Computed values

[PBE+D3(BJ)] TaVSe5 [Pm], +2% (001) biaxial strain: lattice parameter along the a axis = 6.522 angstrom, b-axis lattice constant = 3.840 angstrom, cell parameter along the c axis = 8.521 angstrom, mass density = 5.224 g cm⁻³, mean nearest-neighbour distance = 2.315 angstrom, minimum first-shell coordination distance d_min of V = 2.203 angstrom
[SCAN] Sr2ScTaO6 [C2/m]: m_e* = 0.70 m0
[PBE] Li2AuIn [F-43m], external pressure of 5 GPa: density of states within about 0.2 eV of the Fermi energy = 0.294 states/eV per atom, mean Fermi speed = 10.93 10⁵ m/s
[vdW-DF] ordered AuIn0.5Al1.5 [Fmm2] (remark: doubtful: it relaxed to a cell whose proportions differ from the given one's by over 8%): density of states within about 0.2 eV of the Fermi energy = 0.357 states/eV per atom
[MACE-MPA-0 (machine-learned potential)] GaAl2AsSb2 [Imm2]: lowest zone-centre optic mode frequency (negative when imaginary) = 68.71 cm⁻¹
[PBE0] zinc-blende CdS [F-43m]: calculated E_g = 2.6 eV; vs expt.: band gap 2.4 eV (sphalerite)
[PBE] ordered RuGe0.5Si0.5 [P21], uniaxially strained by +0.75% along [010]: largest Ru–ligand distance in the first coordination shell = 2.988 angstrom, ⟨ε_⊥⟩ = -0.270 %
[HSE06@PBE] ordered W0.5Mo0.5S2 [P-6m2]: calculated E_g = 1.3 eV; vs expt.: W0.5Mo0.5S2 (alloy, P63/mmc): band gap 1.4 eV (photoluminescence at ambient conditions)